First-principles data

MnNi4Al3 (R-3m, rhombohedral) by r²SCAN → share of the positive part of the expansion at 300 K that modes with a negative Grüneisen parameter cancel, by r2SCAN 0.00 %, mean linear thermal expansion at 300 K in the full quasi-harmonic approximation by r2SCAN 11.7 10⁻⁶/K, mismatch between 21 × 10⁻⁶/K and the mean linear thermal expansion at 300 K by r2SCAN 9.9 10⁻⁶/K
Hf3RhO (Cmcm) by r²SCAN → share of the positive part of the expansion at 300 K that modes with a negative Grüneisen parameter cancel, by r2SCAN 0.00 %, mean linear thermal expansion at 300 K in the full quasi-harmonic approximation by r2SCAN 9.8 10⁻⁶/K, highest thermal expansion in any direction at 300 K by r2SCAN 16.2 10⁻⁶/K, lowest thermal expansion in any direction at 300 K by r2SCAN 1.1 10⁻⁶/K, thermal expansion along the least expanding axis at 300 K by r2SCAN 1.1 10⁻⁶/K
TiO2-II (Pbcn) by r²SCAN → share of the positive part of the expansion at 300 K that modes with a negative Grüneisen parameter cancel, by r2SCAN 1 %, mean linear thermal expansion at 300 K in the full quasi-harmonic approximation by r2SCAN 6.6 10⁻⁶/K, thermal pressure coefficient from 300 to 1000 K by r2SCAN 5.23 MPa/K [experiment: TiO2 (phase not stated): linear thermal expansion coefficient 8.19 10⁻⁶/K (273 to 773 K)]
Sc8C2N3 (C2/m, monoclinic) by r²SCAN → share of the positive part of the expansion at 300 K that modes with a negative Grüneisen parameter cancel, by r2SCAN 0.00 %, mean linear thermal expansion at 300 K in the full quasi-harmonic approximation by r2SCAN 8.2 10⁻⁶/K, mismatch between 21 × 10⁻⁶/K and the mean linear thermal expansion at 300 K by r2SCAN 13.0 10⁻⁶/K
YNiGe (Pnma, orthorhombic) by r²SCAN → share of the positive part of the expansion at 300 K that modes with a negative Grüneisen parameter cancel, by r2SCAN 0.00 %, mean linear thermal expansion at 300 K in the full quasi-harmonic approximation by r2SCAN 13.4 10⁻⁶/K, thermal stress on silicon for each kelvin (from the expansion by r2SCAN) 2.15 MPa/K
clinopyroxene MgGeO3 (C2/c) by r²SCAN → share of the positive part of the expansion at 300 K that modes with a negative Grüneisen parameter cancel, by r2SCAN 0.00 %, mean linear thermal expansion at 300 K in the full quasi-harmonic approximation by r2SCAN 8.3 10⁻⁶/K, highest thermal expansion in any direction at 300 K by r2SCAN 11.5 10⁻⁶/K, lowest thermal expansion in any direction at 300 K by r2SCAN 1.9 10⁻⁶/K, thermal expansion along the least expanding axis at 300 K by r2SCAN 1.9 10⁻⁶/K [experiment: MgGeO3 (R-3): linear thermal expansion coefficient 7.77 10⁻⁶/K (333 K, X-ray powder diffraction)]
Ga2SiO5 (Pnnm) by r²SCAN → share of the positive part of the expansion at 300 K that modes with a negative Grüneisen parameter cancel, by r2SCAN 4 %, lowest thermal expansion in any direction at 300 K by r2SCAN -1.7 10⁻⁶/K, highest thermal expansion in any direction at 300 K by r2SCAN 16.2 10⁻⁶/K
TiB (Cmcm, orthorhombic) by r²SCAN → share of the positive part of the expansion at 300 K that modes with a negative Grüneisen parameter cancel, by r2SCAN 0.00 %, mean linear thermal expansion at 300 K in the full quasi-harmonic approximation by r2SCAN 6.1 10⁻⁶/K, thermal stress on silicon for each kelvin (from the expansion by r2SCAN) 1.80 MPa/K [experiment: TiB (Pnma): linear thermal expansion coefficient 8.6 10⁻⁶/K]
beta-Mg2Si by r²SCAN → share of the positive part of the expansion at 300 K that modes with a negative Grüneisen parameter cancel, by r2SCAN 0.00 %, mean linear thermal expansion at 300 K in the full quasi-harmonic approximation by r2SCAN 14.5 10⁻⁶/K [experiment: linear thermal expansion coefficient 14.8 10⁻⁶/K (CaF2 type)]
ordered TiSn0.25Si0.75 (P21/m, monoclinic) by r²SCAN → share of the positive part of the expansion at 300 K that modes with a negative Grüneisen parameter cancel, by r2SCAN 0.00 %, mean linear thermal expansion at 300 K in the full quasi-harmonic approximation by r2SCAN 9.6 10⁻⁶/K
Cu2AlS3 (Cc, monoclinic) by r²SCAN → share of the positive part of the expansion at 300 K that modes with a negative Grüneisen parameter cancel, by r2SCAN 6 %, mean linear thermal expansion at 300 K in the full quasi-harmonic approximation by r2SCAN 8.2 10⁻⁶/K